| crystal | space group | case | method | volume [Å³/atom] | experiment |
|---|---|---|---|---|---|
| rhombohedral Ga2 S2 Th3 | R-3m, rhombohedral | - | r²SCAN | 23.0 | - |
| tetragonal Au1 Ba1 Ga1 Se3 | P4cc, tetragonal | - | r²SCAN | 27.4 | - |
| PtHfIrO6 | Pmn21 | - | r²SCAN | 11.3 | - |
| SrFe4V2O12 | R3m | - | r²SCAN+U | 12.7 | - |
| triclinic Ga1 O6 Sn1 Ta1 | P-1, triclinic | - | r²SCAN+rVV10 | 10.9 | - |
| Y3CrN5 | Pnma | no spin | r²SCAN | 14.3 | - |
| orthorhombic Ag1 Cs2 Sb1 | Cmcm, orthorhombic | - | r²SCAN | 42.5 | - |
| orthorhombic Al5 Sr2 | Cmcm, orthorhombic | spin-unpolarized | r²SCAN | 25.6 | - |
| cubic Cu6 Mg1 O8 | Fm-3m, cubic | - | r²SCAN | 12.2 | - |
| orthorhombic chlorocyanogen | Pmmn, orthorhombic | - | r²SCAN | 21.0 | volume 21.63 Å³/atom (diffraction) |
| monoclinic Bi1 Rh2 Si3 | Pm, monoclinic | - | r²SCAN | 18.1 | - |
| monoclinic Au2 Co2 Se5 | C2/m, monoclinic | - | r²SCAN+rVV10 | 20.7 | - |
| K2RuTaO6 | Fm-3m | - | r²SCAN | 12.2 | - |
| CuAsF5 | P21 | - | r²SCAN+rVV10 | 13.6 | - |
| monoclinic B1 Ge1 Mn1 O5 | P21/c, monoclinic | - | r²SCAN+U | 9.2 | - |
| rhombohedral diindium trisulfide | R-3, rhombohedral | - | r²SCAN | 23.1 | In2S3 (R-3c): volume 21.83 Å³/atom (diffraction) |
| orthorhombic Fe2 Ga2 Te5 | Cmcm, orthorhombic | - | r²SCAN+rVV10 | 27.2 | - |
| orthorhombic Al1 Co3 Fe2 | Cmmm, orthorhombic | - | r²SCAN | 11.4 | - |
| monoclinic Ir2 Mn1 O5 | C2/m, monoclinic | - | r²SCAN+U | 11.1 | - |
| Sc8N5 | R-3m | - | r²SCAN | 14.6 | - |
| trigonal Ge1 N4 Zn2 Zr1 | P-3m1, trigonal | - | r²SCAN | 11.4 | - |
| monoclinic Fe1 Lu2 Ni1 O6 | P21/c, monoclinic | - | r²SCAN+U | 10.7 | - |
| Na6CaTi7Te14 | P-3 | - | r²SCAN | 27.1 | - |
| orthorhombic Fe6 Ga1 In3 Mn1 O18 Ti1 | Pnn2, orthorhombic | - | r²SCAN+U | 11.3 | - |
| monoclinic S2 Se1 Ti2 | C2/c, monoclinic | - | HSE06+D3 | 18.4 | - |
| Zn3CoTaN4 | Pm | - | r²SCAN | 14.4 | - |
| Tl4In2Se5 | P21/c | - | HSE06+D3 | 27.6 | - |
| hexagonal As1 Cu1 Sr1 | P63/mmc, hexagonal | - | r²SCAN+U | 22.4 | - |
| orthorhombic Mg1 Mo2 Se6 W1 | Cmcm, orthorhombic | - | r²SCAN+rVV10 | 20.8 | - |
| trigonal titanium nitride fluoride | P3m1, trigonal | - | rev-vdW-DF2 | 12.7 | - |
| P2O5 | C2 | - | r²SCAN | 12.4 | P2O5 (Pnma): volume 11.69 Å³/atom (diffraction) |
| HfV2O5 | Cmcm | - | r²SCAN+U+rVV10 | 12.2 | - |